We ran hybrid DFT (HSE06) on Li2HfWO6 in R3, no. 146 and found that its theoretical bandgap is 4.67 eV. When the (011) surface of SrCrO4 in P21/c (no spin) is calculated with DFT (r2SCAN), the VBM depth below vacuum is 7.43 eV. When VO2 (vanadium dioxide) in C2, no. 5 is calculated with r2SCAN+U, quasi-harmonic to first order, the directionally averaged coefficient of linear thermal expansion αL at 300 K from r2SCAN+U is 1.2 ppm/K, the r²SCAN+U average coefficient of linear thermal expansion between 300 and 1000 K is 1.7 ppm/K, the mean Grüneisen coefficient at 300 K using Hubbard-corrected r2SCAN is 0.52 and the r2SCAN+U thermal pressure coefficient at 300 K is 1.43 MPa/K. In the lab, VO2 (monoclinic, low-temperature, P21/c) shows a linear thermal expansion coefficient of 6.4 10⁻⁶/K (290 to 335 K, average over directions). When Y2HfN2 in Immm, no. 71 is calculated with DFT (r2SCAN), the ρ is 7.72 g/cm3, the decomposition energy (negative if stable) is 134 meV atom⁻¹, the E_coh is 6.30 eV/atom and the Fermi-level density of states is 0.50 per eV per atom. When a Nb6FeAl(221) slab in Pm-3, no. 200 is calculated with DFT (r2SCAN), the vacuum work function is 3.73 eV. When Rb2TeO3 (rubidium tellurite) in C2/m, no. 12 is calculated with r2SCAN+rVV10, the heat of formation is -1.64 eV/atom. We ran DFT (r2SCAN) on Cu2S in P43212 and found that its magnetic moment is 0.00 μ_B/atom. We ran r2SCAN with the coupling to phonons on RhSi (rhodium silicide) in Pnma, no. 62 and found that its γ (r2SCAN, with SOC correction if any) is 1.66 mJ/(mol K²). When Ti2ZnIn in P4/mmm, no. 123 is calculated with DFT (r2SCAN), the magnetic moment is 0.00 μ_B/atom. We ran DFT (r2SCAN) on PtTe in R-3m, no. 166 and found that its r2SCAN square-wire resistivity ρ (w = 8 nm, T = 300 K) is 23.1 micro-ohm cm. We ran hybrid DFT (HSE06) on sulvanite-type copper tantalum selenide in P-43m, no. 215 and found that its theoretical bandgap is 2.44 eV. Experimentally, it has a band gap of 2.36 eV (powder, optical measurement). When Mn3Al4 in I4/mmm, no. 139 is calculated with revTPSS (remark: the magnetic order is undecided), the magnetic moment is 0.07 μ_B/atom.